With DFT-PBEsol, we obtain for B2 LiAu a density ρ of 11.86 g/cm³.
With DFT-PBEsol, we obtain for Rb2VNbO6 in Fm-3m (remark: doubtful) a hole effective mass (harmonic mean over directions) of 1.387 m0.
With DFT-PBE, we obtain for NaCoO2 in Pmmn (+1% uniaxial strain along [001]) an average volume per atom of 10.7 Å³/atom.
Calculations on Cu2FeSiTe4 in Fmm2 (-1.6% biaxial strain in the (001) plane) with SevenNet-0 (machine-learned potential) yield a ΔE vs. the undeformed cell of 1.786 meV/atom and a mean in-plane stress σ∥ (positive = tensile) of -0.704 GPa.
Calculations on hexagonal diamond Si in No. 194 (+3.6% biaxial strain parallel to (0001)) with GW (G0W0 from LDA) yield a calculated direct band gap of 0.914 eV. When unstrained Si (Fd-3m) is measured, the smallest direct gap is 3.5 eV (298 K, at zone centre).
With MACE-MPA-0 (machine-learned potential), we obtain for CdZnSSe in No. 156 a frequency of the lowest Γ-point optical mode (negative values denote imaginary frequencies) of 44.76 1/cm.
Calculations on SnGe₉ in No. 160 (uniaxial strain ε = -3.6% along [11̄00]) with DFT-PBE yield a calculated Eg of 0.00 eV. In experiments on Ge0.9Sn0.1 (alloy, Fd-3m), the smallest direct gap is 0.53 eV (film, 59 nm, 82 K, photovoltage spectroscopy).
Calculations on LaAuAl3 in I4mm (at 6 GPa) with DFT (LDA) yield an average volume per atom of 18.9 Å³/atom.